quartz-type GeO₂ | r2SCAN | self-trapped hole (STH) level above Ev: 2.14 eV | self-trapping energy EST of a hole: 0.813 eV
Au3 Ba1 Mg2 (Cmcm, No. 63), (1 2 0) face | r2SCAN | electron work function: 3.16 eV
Au1 Ni1 (P4/nmm, No. 129) | r2SCAN | modulus of elasticity in shear: 34 GPa | modulus of elasticity: 94 GPa [lab value: Au1 Ni1 (alloy, Fm-3m): Young's modulus = 101 GPa (compression test)]
chalcopyrite MgSiAs₂, (1 1 6) face | r2SCAN+rVV10 | surface formation energy: 0.97 J/m2
O2 Zr1 (P4₂/nmc, No. 137), Co at an interstitial site | r2SCAN, against HSE06's band edges | donor level below the CBM: 0.80 eV | acceptor energy level EA measured from the top of the valence band: 5.17 eV | distance of the deepest charge transition level from the closer band edge: 2.62 eV
Bi3 O7 Ru1 (C222₁, No. 20) | HSE06 | calculated minimum vertical gap between the valence and conduction bands: 1.04 eV
Ni1 Sn1 Y1 (Pnma, No. 62) | r2SCAN+rVV10 | volumetric mass density: 7.37 g/cm3 | energy relative to the most stable decomposition products: -41 meV/atom | cohesive energy per atom: 4.97 eV/atom | Fermi-level density of states: 0.53 per eV per atom
Al1 La1 Pt1 (Pnma, No. 62) | r2SCAN | average vacancy-set energy: 1.36 eV
LaNi4Pt (F-43m) | r2SCAN | modulus of elasticity in shear: 40 GPa | modulus of elasticity: 111 GPa
PmTiSbO6 (P312) | HSE06 (remark: 4f levels left out) | calculated VBM–CBM gap: 4.67 eV
Li2 O3 Ta1 (Immm, No. 71), (1 0 5) face | r2SCAN+rVV10 | surface formation energy: 1.21 J/m2
Cu2 S2 Sn1 Te1 (Cmc2₁, No. 36) | r2SCAN | mean atomic volume: 22.6 Å³ per atom